Lattice constant a: calculated and measured

### LiVO2 (R-3m)
| source | value | notes |
|---|---|---|
| measured | 2.841 Å | layered |
| measured | 2.84 Å | α-NaFeO2 type |
| measured | 2.83 Å | O3 |
| PBEsol | 2.764 Å | calculated |

### U2Pt2In (P42/mnm)
| source | value | notes |
|---|---|---|
| measured | 7.695 Å | tetragonal Zr3Al2-type, single crystal, x-ray diffraction |
| PBEsol | 7.394 Å | calculated |

### LaNi2Si (R-3m)
| source | value | notes |
|---|---|---|
| measured | 4.026 Å | SrCu2Ga type, rhombohedral, single crystal, 300 K, hexagonal setting, single-crystal XRD |
| PBEsol | 3.973 Å | calculated |
| r2SCAN | 3.987 Å | calculated |

### Be12V (I4/mmm)
| source | value | notes |
|---|---|---|
| measured | 7.251 Å | X-ray diffraction |
| measured | 7.278 Å | ThMn12 type |
| measured | 7.266 Å | - |
| PBEsol | 7.219 Å | calculated |
| PBE | 7.244 Å | calculated |
| r2SCAN | 7.22 Å | calculated |